DFT results

Boltzmann equation in r2SCAN+D4, with Te's mass set to 79 gives SiTe [Cmc21] (temperature: 300, mass of: Te, mass: 79.0) an average lattice thermal conductivity at 300 K (BTE, r2SCAN) with the atomic mass of one element changed of 11.37 W m⁻¹ K⁻¹, a largest eigenvalue of κ_lat (r2SCAN, phonon BTE, T = 300 K, one element's mass altered) of 16.79 W m⁻¹ K⁻¹, a r2SCAN BTE phonon thermal conductivity κph in the direction of poorest heat conduction at 300 K, with one element assigned a different mass of 1.47 W m⁻¹ K⁻¹, a lattice thermal conductivity anisotropy κ_max/κ_min at 300 K with one element's mass changed (BTE, r2SCAN) of 11.39, a r2SCAN BTE isotope-pure κph at T = 300 K, averaged over directions, with one element assigned a different mass of 11.86 W m⁻¹ K⁻¹ and a mean fractional linewidth ⟨Γ/ω⟩ at T = 300 K from the phonon BTE (r2SCAN, one element assigned a different mass) of 0.83 %. HSE06 predicts that N₂WY [P1̄] has a calculated smallest valence-to-conduction band separation at the same k-point of 0.82 eV and a calculated band-gap energy (incl. SOC) of 0.41 eV. r2SCAN+rVV10 gives Ba2Zn2Sb3 [C2/m] a formation enthalpy of -0.82 eV/atom. r²SCAN gives C₃NSc₈ [R3̄m] a formation enthalpy of -0.80 eV/atom. r2SCAN's bands fitted to HSE06's (with spin-orbit coupling) gives Cl₂I₂Nb [Immm] a band gap used in the calculation (HSE06 with spin-orbit coupling) of 1.77 eV. r2SCAN, at 300 K with vibrations predicts that FeCoSi2 [P21] has a mean atomic volume at T = 300 K (r²SCAN, lattice vibrations included) of 10.81 Å3/atom. full matrix elements in PBEsol, on HSE06's bands predicts that Li₂Si₂O₅ (lithium disilicate) [Ccc2] has an electron mobility μe (full matrix elements) of 92 cm2/V·s. r²SCAN predicts that the In₂O₇Ti₂(110) surface [C2/m] has a surface energy per unit area of 1.09 J m⁻². G₀W₀@r2SCAN predicts that LiNiSn2 [R3m] has a G0W0 electron lifetime at 2 eV of 11.1 fs, an electron IMFP at 2 eV (G0W0) of 7.7 nm, an electron IMFP at 5 eV (G0W0) of 2.0 nm, a G0W0 hole lifetime at 2 eV of 7.7 fs and a hole IMFP at 2 eV (G0W0) of 1.1 nm. As measured, Sc2Si2O7 (C2/m) has a thermal conductivity of 9.3 W/(m K) (polycrystal, 295 K, steady-state thermoreflectance). Boltzmann equation in PET-MAD, on a structure that the potential relaxed and DFT didn't gives Sc₂Si₂O₇ (scandium disilicate) [C2/m] (temperature: 300) a coherence fraction κC/κL at 300 K (MLIP, BTE) of 4.04 %, a 4ph share of the total scattering rate of heat-carrying phonons at 300 K (phonon BTE with an ML potential) of 8.7 %, a thermal-conductivity-weighted median phonon mean free path at 300 K from the BTE with a machine-learning interatomic potential of 44.7 nm, a lattice thermal conductivity κa at 300 K (Boltzmann transport, ML potential) of 10.46 W m⁻¹ K⁻¹, a lattice thermal conductivity along the b axis at 300 K from the Boltzmann transport equation with a machine-learning potential of 9.43 W m⁻¹ K⁻¹ and a MLIP-based BTE lattice thermal conductivity along c at 300 K of 10.93 W m⁻¹ K⁻¹. r²SCAN predicts that As₄Cd₂SiSn [I4̄] has a bulk modulus B0 of 61 GPa. HSE06 predicts that O₄Y₂ [C2/m] has a calculated band gap Eg of 5.66 eV. Boltzmann equation in r2SCAN+U predicts that CuMg30MnO32 [P4/mmm] (temperature: 300) (remark: without scattering by spins) has a κl,avg (300 K, phonon BTE, r2SCAN+U) of 21.09 W m⁻¹ K⁻¹, a lattice thermal conductivity along the least conductive direction at 300 K (r2SCAN+U) of 20.5 W m⁻¹ K⁻¹ and a lattice thermal conductivity anisotropy κ_max/κ_min at 300 K (r2SCAN+U, BTE) of 1.04. anisotropic Eliashberg theory in PBEsol gives N₅Nb₄ [I4/m] a Tc (aniso. Eliashberg) of 8.2 K. r²SCAN predicts that BiTiNbO6 [P1] has a r2SCAN phonon thermal conductivity in the a direction at 300 K from Boltzmann transport theory of 2.21 W m⁻¹ K⁻¹, a b-axis κl at T = 300 K obtained by solving the BTE with the r²SCAN functional of 2.02 W m⁻¹ K⁻¹, a κL along c at 300 K (r2SCAN-BTE) of 2.80 W m⁻¹ K⁻¹, a cutoff MFP giving half of the total lattice thermal conductivity at 300 K by the BTE with the r2SCAN meta-GGA of 30.8 nm, an average lattice thermal conductivity κL at 300 K without isotope scattering (Boltzmann transport equation, r2SCAN) of 2.39 W m⁻¹ K⁻¹ and a Γ_4ph/Γ_total of heat-carrying phonons at 300 K (r2SCAN, BTE) of 11.0 %. r²SCAN predicts that Se₄Sn₃Sr [Cmmm] has a bulk modulus B0 of 51 GPa.